Simulation summary

At the r2SCAN level, Mg2HfIr2Ag [No. 123] shows a volume of 17 Å³ per atom.
At the r2SCAN level, CsNa2Be6(BO3)5 [No. 5] shows a volume of 11 Å³ per atom. In the lab, it shows a volume of 11.24 Å³/atom (293 K, diffraction).
According to r2SCAN, Na4GaAlTa2O10 [No. 9] has a volume of 12 Å³ per atom.
According to r2SCAN, CaLaAgSeS2 [No. 44] has a volume of 25 Å³ per atom.
According to HSE06, InAl3P4 [Pmn21] has a volume of 22 Å³ per atom.
At the r2SCAN+rVV10 level, RbTlGa2Te3 [No. 12] shows a volume of 35 Å³ per atom.
According to PBE0, Cs2Er2W2SiO12 [No. 19] has a volume of 19 Å³ per atom.
At the r2SCAN+U+rVV10 level, ZnCo2O4 [Fd-3m] shows a volume of 9 Å³ per atom.
According to r2SCAN+rVV10, PbTe2 [Pa-3] has a volume of 38 Å³ per atom.
At the r2SCAN level, Ca3Sc4O8 [No. 212] shows a volume of 13 Å³ per atom.
According to r2SCAN, DyPaNi2B8 [No. 26] has a volume of 10 Å³ per atom.
According to r2SCAN, Si8H3Br3 [No. 173] has a volume of 22 Å³ per atom.